Task: estimate the a learned potential, on a structure that the potential relaxed and DFT didn't result for Ag1 F5 O2 V2 (#139).
Answer: MLIP-relaxed volume (no DFT relaxation) 12.12 Å^3/atom, E_f (MLIP energy and geometry, not DFT-relaxed) -2.511 eV/atom and ML-potential decomposition energy (negative if stable, structure relaxed by the potential and not by DFT) 10 meV atom⁻¹

Task: estimate the DFT-PBE result for V3Rh (Pm-3n).
Answer: ρ 7.80 g/cm3, cohesive energy 5.80 eV/atom and electronic density of states at the Fermi level N(EF) 0.62 per eV per atom

Q: What does DFT-r2SCAN give for As1 Be1 Na1 (#198)?
A: The average volume per atom is 19 Å^3/atom.
Experimentally, As1 Be1 Na1 (P63/mmc) has a volume of 18.85 Å³/atom (diffraction).

Task: estimate the DFT-PBEsol result for CsPaSe3 (Pm-3m).
Answer: PBEsol temperature derivative of pressure at constant volume and 300 K 0.74 MPa/K